DFT results

[MACE-MPA-0 (machine-learned potential)] ScPdP (Pnma): bulk modulus = 143 GPa
[r2SCAN] Sc4PN3 (Pm-3m): bulk modulus = 160 GPa
[PBEsol] Cm3CdO4 (Pm-3m) (remark: not the ground state): bulk modulus = 131 GPa
[HSEsol] Ba8AuN2 (C2/m): bulk modulus = 8 GPa
[PBEsol] ordered TiSi0.5Ge1.5 (Pm): bulk modulus = 125 GPa
[PBEsol] CaY2Ag6 (P6/mmm): bulk modulus = 69 GPa
[r2SCAN] Li2CaY3S6 (C2/m): bulk modulus = 60 GPa
[SevenNet-0 (machine-learned potential)] CaRu2S5O (Cm): bulk modulus = 78 GPa
[MACE-MPA-0 (machine-learned potential)] Ti2Ta2AlC3 (P3m1): bulk modulus = 205 GPa
[PET-OMat-S (machine-learned potential)] InGa3Sc2N6 (R3): bulk modulus = 140 GPa
[MACE-MPA-0 (machine-learned potential)] MnNiSe3 (R-3) (remark: not the ground state): bulk modulus = 44 GPa
[PBEsol] HfIr3 (Pm-3m): bulk modulus = 311 GPa [observed: bulk modulus 297.9 GPa (sound velocity)]
[PET-OMat-S (machine-learned potential)] Y2CoNi3Si2Ge2 (I212121): bulk modulus = 129 GPa
[MACE-MPA-0 (machine-learned potential)] Sn2GeSi3N8 (Cc): bulk modulus = 155 GPa
[PBEsol] Ta3V8Au (P3m1): bulk modulus = 205 GPa
[MACE-MPA-0 (machine-learned potential)] CdTa2O6 (C2/m): bulk modulus = 103 GPa
[PBEsol] MnPd4Al5 (P4/mmm): bulk modulus = 170 GPa
[MACE-MPA-0 (machine-learned potential)] Pt2Co3NiCu6 (Cm): bulk modulus = 171 GPa
[PET-OMat-S (machine-learned potential)] La2RhCo3As4 (P-4m2): bulk modulus = 120 GPa
[PET-OMAD-S (machine-learned potential)] Mo2PtC (P-3m1): bulk modulus = 269 GPa
[PBEsol] Au5Al (P-62m): bulk modulus = 166 GPa
[r2SCAN] IrRuRh3Pt2 (Cm): bulk modulus = 300 GPa
[SevenNet-0 (machine-learned potential)] ScNi5Ga7 (Imm2): bulk modulus = 125 GPa
[PET-OMAD-S (machine-learned potential)] LaIrPdGa2 (P4/nmm) (remark: doubtful: it relaxed to a cell whose proportions differ from the given one's by over 8%): bulk modulus = 115 GPa
[PET-OMAD-S (machine-learned potential)] In5NAs3Sb (Cm): bulk modulus = 58 GPa
[PBEsol] TiIrGe (P-6m2): bulk modulus = 212 GPa
[PET-OMat-S (machine-learned potential)] PdPtNi4B2 (Amm2): bulk modulus = 211 GPa
[PET-MAD-S 1.6 (machine-learned potential)] GaAl3BAs5 (Imm2): bulk modulus = 75 GPa
[r2SCAN] Ni5Au (Cmmm) (remark: doubtful): bulk modulus = 194 GPa
[PBEsol] Ca2Pd9Sb4 (P-3m1): bulk modulus = 106 GPa
[r2SCAN] Nb2WSi3Ge3 (C2): bulk modulus = 181 GPa
[MACE-MPA-0 (machine-learned potential)] Pt9LiAg2 (P-3m1): bulk modulus = 182 GPa